Simulation summary

KNbO3 in Amm2, ε_biax = -1.2% in the (001) plane; GGA-PBEsol (remark: without LO-TO splitting); highest optical phonon frequency at Γ: 598 cm^-1; vs observed: unstrained KNbO3 (orthorhombic perovskite, Amm2): highest zone-centre phonon = 601 cm⁻¹ (ceramic, Raman)
scheelite-type BaMoO4 in I4_1/a, ε_biax = -1.5% in the (001) plane; r²SCAN; average volume per atom: 17 Å^3/atom; vs observed: unstrained BaMoO4 (I41/a): volume = 16.67 Å³/atom (298 K, diffraction)
Cd3Zn3SeTe5 in P3m1; HSE; average volume per atom: 31 Å^3/atom
NiPt3Al8 in Pm-3m; HSE (remark: doubtful); electronic DOS in a window of about ±0.4 eV centered on the Fermi energy: 0.291 states/eV per atom
Ta2Sn2S7Se in P3m1, uniaxial [11-20] strain of -1.5%; r2SCAN+D3(BJ); average Poisson strain: 0.365 %
In4Co4BiSb3 in P-43m; HSE; bulk modulus B: 99 GPa
MgLaAg2 in R-3m; GGA-PBEsol; cell length a: 4.799 angstrom; c: 13.91 angstrom; mass per unit volume: 6.802 g cm⁻³; mean NN distance: 2.913 angstrom
PtCl3I in C2/m, ε_biax = -1.2% in the (001) plane; rVV10; calculated direct band gap: 0.540 eV
YSc3O8 in Cm; DFT-LDA (remark: doubtful); harmonic mean of the directional hole effective masses: 2.631 mₑ
Cs2MoOF5 in I4mm, -1.2% biaxial strain in the (001) plane; r²SCAN; magnetic moment per atom: 0.1 μB/atom
Na3H2F in I4/mmm; r2SCAN+D3(BJ)-ATM; total (electronic + ionic) dielectric constant: 7
Ca5As5P3 in Cm; GGA-PBEsol; calculated band gap Eg: 0.8 eV
CsPbBiI6 in P312; DFT-LDA (remark: doubtful: it relaxed to a cell whose proportions differ from the given one's by over 8%; without LO-TO splitting); highest optical phonon frequency at Γ: 127 cm^-1
Sr2Ge4Te5S in C2/m; optB88-vdW; average volume per atom: 30 Å^3/atom
ZnAlAsS in R3m; GGA-PBEsol (remark: without LO-TO splitting); highest optical phonon frequency at Γ: 406 cm^-1
GaNbO4 in F-43m; SCAN+rVV10; average electron effective mass: 0.79 mₑ
SrMg2ZnGa in I4mm; SOGGA11; calculated band gap Eg: 0.0 eV
LiN3 in R-3m; GW (G0W0 from HSE06); calculated direct band gap: 7.909 eV
Nb6PtAu in Pm-3; r²SCAN; electronic DOS in a window of about ±0.4 eV centered on the Fermi energy: 1.049 states/eV per atom; polycrystalline shear modulus in the Voigt-Reuss-Hill approximation: 82.75 GPa; isotropic Young's modulus in the Voigt–Reuss–Hill (VRH) scheme: 219.1 GPa; Γ-point frequency of the computational cell's topmost phonon branch: 266.4 cm^-1; alloy formation enthalpy from the Pm-3n parent compounds Nb3Pt and Nb3Au: -3.522 meV per atom; Voigt-Reuss-Hill Poisson ratio ν_VRH: 0.324
Li4Cl3Br in Pm-3m, +2.4% biaxial strain in the (001) plane, other dimensions held; TASK; calculated band gap Eg: 8.9 eV
L12 Ag3In, strained +3.6% in shear between [110] and [001]; r2SCAN+rVV10 (remark: doubtful); ΔE vs. the undeformed cell: 1.789 meV per atom
AgAlS2 in P3m1, ε_biax = -1.5% in the (0001) plane; GGA-PBEsol; total (electronic + ionic) dielectric constant: 19
ScAgO2 in P6_3/mmc, ε_biax = +1% in the (0001) plane; HSE; calculated direct band gap: 3.809 eV
Ba2Nb2O7 in C2/m, +1.5% uniaxial strain along [010]; optB86b-vdW; calculated band gap Eg: 4.3 eV